DFT results

At the DFT (r2SCAN) level, the (010) surface of Y4N2Te3 in C2/m (4.0 Å film) shows a calculated smallest direct gap of 2.513 eV.

According to hybrid DFT (HSE06), the (11-20) surface of In<sub>4</sub>CdSb<sub>4</sub>S in R3m (6.8 Å slab) has a calculated smallest direct gap of 1.123 eV.

At the HISS+SOC level, ZrTl<sub>4</sub>Te<sub>4</sub> in C2/m shows a calculated smallest direct gap of 0.946 eV.

According to r²SCAN+D3(BJ)-ATM+SOC, a sheet of ZrHfS<sub>2</sub>Te<sub>2</sub> in Cm (number of layers: 2) (remark: doubtful: the gap is so narrow that the bands may be crossed or inverted) has a calculated smallest direct gap of 0.380 eV.

According to HISS, the (10-10) surface of Sn<sub>3</sub>Pb<sub>3</sub>S<sub>2</sub>Se<sub>4</sub> in P-3m1 (3.6 Å slab) has a calculated smallest direct gap of 1.597 eV.

At the DFT (LDA) level, a sheet of GaIn<sub>3</sub>Se<sub>3</sub>S in Pmc2<sub>1</sub> (number of layers: 2) shows a calculated smallest direct gap of 1.095 eV.

According to HISS, the (110) surface of MoZnO<sub>4</sub> in P2/c (3.6 Å slab) has a calculated smallest direct gap of 5.716 eV. When bulk MoZnO4 (wolframite, P2/c) is measured, the band gap is 3.22 eV.

At the hybrid DFT (HSE06) level, the (11-20) surface of TiLi<sub>2</sub>N<sub>2</sub> in P-3m1 (6.1 Å slab) shows a calculated smallest direct gap of 2.745 eV.

At the PBEsol+D3(BJ) level, the (100) surface of Ga5PAs4 in Imm2 (6.0 Å film) shows a calculated smallest direct gap of 0.574 eV. Measurements on bulk GaP0.2As0.8 (alloy, F-43m) find a band gap of 1.65 eV (300 K, direct, electroreflectance).

According to hybrid DFT (HSE06), the (010) surface of AlGa<sub>4</sub>P<sub>4</sub>Sb in Cm (5.9 Å slab) has a calculated smallest direct gap of 1.206 eV.

At the HSE06+D3(BJ) level, a sheet of Ni2SeS3 in P-3m1 (1 layer) shows a calculated smallest direct gap of 1.524 eV.

According to HISS, the (110) surface of CdMgSSe in P4/mmm (16.3 Å slab) has a calculated smallest direct gap of 2.034 eV.

At the TASK level, GaIn<sub>5</sub>TeSe<sub>5</sub> in Cm shows a calculated smallest direct gap of 1.520 eV.

According to hybrid DFT (HSE06), the (110) surface of BiAg<sub>2</sub>SbSe<sub>4</sub> in Imma (11.4 Å slab) has a calculated smallest direct gap of 1.627 eV.

According to HISS, a sheet of Ga<sub>2</sub>Mg<sub>2</sub>S<sub>2</sub>Se<sub>3</sub> in P-3m1 (1-layer) has a calculated smallest direct gap of 2.258 eV and a hole effective mass m<sub>h</sub>* harmonically averaged over directions of 0.374 mₑ.

According to HSE06@PBE, ilmenite-type ZnSnO3 in R-3 has a calculated smallest direct gap of 3.408 eV. In the lab, it shows an optical gap of 3.7 eV (at an unstated temperature, by optical absorption).

According to hybrid DFT (HSE06), the (10-10) surface of NaRb<sub>2</sub>P in P6<sub>3</sub>/mmc (13.7 Å slab) has a calculated smallest direct gap of 0.263 eV.

According to r²SCAN+D3(BJ), CdK<sub>2</sub>Rb<sub>2</sub>P<sub>2</sub> in R-3m has a calculated smallest direct gap of 1.283 eV.

According to HSEsol, the (110) surface of CeSiO4 in I41/amd (4.9 Å film) has a calculated smallest direct gap of 3.402 eV.

According to rev-vdW-DF2, a sheet of ThSrBr<sub>6</sub> in Pmma (number of layers: 2) has a calculated smallest direct gap of 2.487 eV.

At the hybrid DFT (HSE06) level, ZnO in I4cm shows a calculated smallest direct gap of 2.637 eV. Experiment gives ZnO (P63mc) a band gap of 3.37 eV (powder, 10 K, photoluminescence).

At the sX-LDA level, the (100) surface of InNa<sub>4</sub>Br<sub>5</sub> in I4/m (4.8 Å slab) shows a calculated smallest direct gap of 2.447 eV.

At the HISS level, the (010) surface of Ge<sub>5</sub>S<sub>2</sub>SeTe<sub>2</sub> in Cm (4.0 Å slab) shows a calculated smallest direct gap of 1.767 eV.

According to HSE06+D3(BJ), Zr<sub>2</sub>Hf<sub>3</sub>S<sub>2</sub>Se<sub>8</sub> in Cm has a calculated smallest direct gap of 1.361 eV and a hole effective mass m<sub>h</sub>* harmonically averaged over directions of 0.339 mₑ.

At the hybrid DFT (HSE06) level, the (100) surface of SnSi4C2Ge3 in Imm2 (3.5 Å film) shows a calculated smallest direct gap of 1.939 eV.

According to HISS, a (11-20) film of InAl2NAs2 (about 8 Å thick (on the ordered crystal's own axes), with Sb for the outermost As) has a calculated smallest direct gap of 2.007 eV.

According to sX-LDA, the (110) surface of SnS2 in I-42d (10.1 Å film) has a calculated smallest direct gap of 2.230 eV. Measurements on bulk SnS2 (CdI2 type, P-3m1) find a smallest direct gap of 2.88 eV (single crystal, forbidden direct transitions, optical absorption).

According to hybrid DFT (HSE06), Pb<sub>4</sub>S<sub>2</sub>SeTe in R-3m has a calculated smallest direct gap of 0.934 eV.

According to r²SCAN+D3(BJ)-ATM, the (101) surface of In<sub>2</sub>Ba<sub>3</sub>O<sub>4</sub>S<sub>2</sub> in I4/mmm (4.2 Å slab) has a calculated smallest direct gap of 1.429 eV.

According to DFT (r2SCAN), the (11-20) surface of AlCaAsO in P6<sub>3</sub>mc (9.7 Å slab) has a calculated smallest direct gap of 2.612 eV.

At the DFT (r2SCAN) level, the (001) surface of AgCsCl<sub>2</sub> in Cmcm (5.5 Å slab) shows a calculated smallest direct gap of 3.422 eV.

According to hybrid DFT (HSE06), the (110) surface of antifluorite Rb2O in Fm-3m (4.7 Å film) has a calculated smallest direct gap of 1.526 eV.